First-principles data

## K2NbBiO6 (Fm-3m)
MACE-MPA-0 (machine-learned potential) results
Voigt–Reuss–Hill shear modulus: 84.77 GPa
aggregate Young's modulus Y (VRH): 206.5 GPa

## willemite-II Si3N4 (I-43d), at 8 GPa
vdW-DF-cx results
volume: 9.5 A^3/atom
measured: Si3N4 (P63/m) at ambient pressure: volume 10.42 Å³/atom (diffraction)

## tetragonal HfNbCN (P4/mmm), biaxially strained by +0.5% in the (001) plane
DFT-PBE results
volume: 11.6 A^3/atom

## monoclinic Ge4SSeTe2 (Cm)
rev-vdW-DF2 results
crystallographic density Dx: 5.402 g cm⁻³
mean NN distance: 2.601 Å
a-axis length: 9.030 Å
length of lattice vector b: 8.005 Å
c-axis length: 11.99 Å
cell angle beta (conventional cell): 111.3 deg

## RbCdBr3 (P63/mmc)
SevenNet-0 (machine-learned potential) results
remark: without LO-TO splitting
top zone-centre optical mode: 168 cm^-1

## W7Mo (C2/m)
SevenNet-0 (machine-learned potential) results
E_f: -0.02 eV per atom

## tetragonal FePtNi6 (P4/mmm)
MACE-MPA-0 (machine-learned potential) results
remark: without LO-TO splitting
top zone-centre optical mode: 249 cm^-1

## orthorhombic NbRuCuAl (Pmmm), biaxially strained by +0.8% in the (001) plane
DFT-PBEsol results
near-Fermi-level density of states (DOS, window half-width ≈ 0.2 eV): 0.522 states/eV per atom
avg. Fermi velocity vF: 5.008 10⁵ m/s
strain energy Es: 1.885 meV/atom

## tetragonal RbCuTe (P4/nmm), biaxially strained by +1% in the (001) plane
GW (G0W0 from PBE) results
theoretical bandgap energy: 0.73 eV

## t-Te, biaxially strained by +0.5% in the (0001) plane
PET-MAD-S 1.6 (machine-learned potential) results
strain energy Es: 0.095 meV/atom
average in-plane stress (tensile positive): 0.083 GPa

## NaLiC2 (C2/c), +1.5% biaxial strain in the (001) plane, other dimensions held
PBE0@PBE results
theoretical direct band gap: 5.528 eV

## cubic PdSb (Fm-3m)
DFT-PBE results
near-Fermi-level density of states (DOS, window half-width ≈ 0.2 eV): 0.540 states/eV per atom
avg. Fermi velocity vF: 10.48 10⁵ m/s
ΔE relative to P63/mmc: 190.3 meV/atom

## orthorhombic SnWO5 (Amm2)
DFT-r2SCAN results
volume: 13.9 A^3/atom

## trigonal Ba2SrO3 (P-3m1)
GW (G0W0 from PBE) results
theoretical direct band gap: 3.795 eV

## tetragonal CaOsO2S (P4/mmm)
DFT-PBE results
volume: 15.7 A^3/atom

## ZrSi2N4 (Pm), -1.2% uniaxial strain along [010]
DFT-PBE results
remark: doubtful: the k-points may have missed a band edge, or a crossing of bands
electron band mass: 1.12 m_e

## Sr2HfNbO6 (P4/mmm)
SevenNet-l3i5 (machine-learned potential) results
B0: 159 GPa

## ZrVS4, sheet
DFT-PBEsol results
E_vac − EF: 5.78 eV

## orthorhombic Hf2N2O (Cmc21)
vdW-DF results
volume: 20.6 A^3/atom

## orthorhombic HfZrMo2O8 (Pmmm)
BLYP results
largest single-site spin moment (m_max): 1.767 μ_B

## trigonal CuCd2Zn3O6 (P3m1)
DFT-PBE results
crystallographic density Dx: 5.849 g cm⁻³
mean NN distance: 2.030 Å
a-axis length: 3.378 Å
c-axis length: 16.68 Å
average of the 4 shortest interatomic distances from the Cu site: 2.012 Å

## InSn (R-3m)
DFT-PBEsol results
volume: 25.9 A^3/atom

## monoclinic Pt2Co2SiGe3 (Pm)
revTPSS results
E_f: -0.50 eV per atom

## orthorhombic Nb3Mo3PtAl (Pmm2)
DFT (LDA) results
near-Fermi-level density of states (DOS, window half-width ≈ 0.2 eV): 1.115 states/eV per atom

## GdFe4C (P6/mmm)
PBE+U results
volume: 12.7 A^3/atom

## KNa2Ni2F7 (I4/mmm)
DFT-r2SCAN results
magnetic moment per atom: 0.00 μ_B/atom

## InGaPAs (Pm), +2.4% biaxial strain in the (100) plane
optB88-vdW results
strain energy Es: 7.422 meV/atom
average in-plane stress (tensile positive): 1.873 GPa

## wurtzite MgSe
DFT-PBEsol results
elastic stiffness c33: 67.98 GPa
elastic stiffness c44: 13.68 GPa
Poisson's ratio from the Hill-averaged bulk and shear moduli: 0.363
longitudinal sound speed in the polycrystalline material: 4.527 km/s
polycrystalline shear wave velocity: 2.099 km/s
Debye characteristic temperature from elastic data: 237.1 K

## rhombohedral PtTiN2 (R-3m)
SevenNet-l3i5 (machine-learned potential) results
remark: doubtful: it relaxed to a cell whose proportions differ from the given one's by over 8%
lowest zone-centre optic mode frequency (negative when imaginary): -100.9 cm^-1

## Ag3As (Pmm2), -1% biaxial strain in the (001) plane
rev-vdW-DF2 results
theoretical bandgap energy: 0.00 eV

## trigonal In2AlP2As (P3m1), biaxially strained by +1.5% in the (0001) plane
DFT-PBE results
a-axis length: 4.224 Å
c-axis length: 10.10 Å
crystallographic density Dx: 4.188 g cm⁻³
mean NN distance: 2.506 Å
minimum first-shell coordination distance d_min of P: 2.375 Å
first-shell P bond distance (max.): 2.586 Å

## trigonal Ge5Si (P3m1), biaxially strained by +1.5% in the (11-20) plane
GFN1-xTB (tight binding) results
volume: 24.4 A^3/atom